DFT results

crystal & space group & system & method & remark & result & experiment \\
\hline
stannite CZGeS & - & +3% uniaxial strain along [001] & DFT (PBEsol) & - & electron band mass 0.10 m_0 & - \\
YTi2N3 & I4/mmm & +2% biaxial strain in the (001) plane, other dimensions held & DFT (PBEsol) & doubtful: the average over energy may be far from the value at the Fermi level itself, and can even change the other way & density of electronic states g(E) within roughly 0.2 eV on either side of the Fermi level 0.416 states/eV per atom & - \\
TaCo$_2$Cu & No. 225 & - & MACE-MPA-0 (machine-learned potential) & - & volume 13 Å³ per atom & - \\
AgFe$_2$GaTe$_4$ & No. 42 & - & DFT (PBEsol) & not the ground state & volume 28 Å³ per atom & - \\
Bi4SeSTe4 & Pm & - & GFN1-xTB (tight binding) & - & volume 28 Å³ per atom & - \\
CsCl-type CoSi & - & [001] axis strained uniaxially by +1.6% & PBEsol+DMFT & - & maximum dynamically screened moment of a d shell in the paramagnetic state 0.261 μ_B; largest instantaneous d-electron local moment 1.317 μ_B; QP mass enhancement 1.455 & - \\
CaZnSb$_2$ & No. 139 & - & TPSSh & - & volume 25 Å³ per atom & - \\
AgZn$_5$ & No. 123 & - & HSE12s & - & calculated E$_{gap}$ 0.0 eV & - \\
Zr$_3$Ni$_4$Zn$_2$ & No. 12 & - & vdW-DF2 & - & density of electronic states g(E) within roughly 0.2 eV on either side of the Fermi level 0.697 states/eV per atom & - \\
Co3Pt4Cu5 & P3m1 & - & EAM (force field) & without LO-TO splitting & highest Γ-point phonon frequency 291 cm-1 & - \\
6H-ZnS & - & under biaxial strain of +2% in the (10$\bar{1}$0) plane & PET-OMat-S (machine-learned potential) & - & volume 21 Å³ per atom & unstrained ZnS (16-layer polytype, P63mc): volume = 19.78 Å³/atom (diffraction) \\
Ge2H12B2N2 & P21/c & at 4 GPa & MS-PBEl & - & electron band mass 0.57 m_0 & - \\
Ti$_6$CuP$_2$ & No. 189 & - & PET-MAD-S 1.6 (machine-learned potential) & - & lowest q = 0 optical phonon frequency ν$_{opt}$ (minus sign if imaginary) 156.5 cm-1 & - \\
Mg2GeO4 & I-42d & on the lattice of Mg2SiO4 & DFT (PBEsol) & doubtful & average distance from each atom to its closest neighbor 1.830 Å; average distance from the Ge site to its 4 nearest neighbors 1.769 Å & - \\
C$_7$H$_7$NO$_2$S$_4$ & No. 14 & - & r2SCAN+D3(BJ) & - & volume 12 Å³ per atom & volume = 11.97 Å³/atom (100 K, diffraction) \\
PuOs$_2$ & No. 227 & - & DFT (PBEsol) & - & unit cell dimension a 7.470 Å; density 19.90 g/cm^3; average distance from each atom to its closest neighbor 2.793 Å & a = 7.53 Å (diffraction); PuOs2 (MgZn2 type, P63/mmc): density = 19.2 g/cm³ (X-ray) \\